Computed values

We ran r2SCAN+U on NiFeSiO4 [Pnma] and found that its V/N is 10.6 Å3/atom.
We ran r2SCAN+rVV10 on Tb(SeO3)Br [Pnma] and found that its formation enthalpy is -2.15 eV/atom.
When AlB2-type TiB2 [P6/mmm] is calculated with PBEsol, the V/N is 8.4 Å3/atom. In the lab, it shows a volume of 8.59 Å³/atom (diffraction).
When Pd2SnAs [P21/c] is calculated with r2SCAN, the magnetization M is 0.00 μB/atom.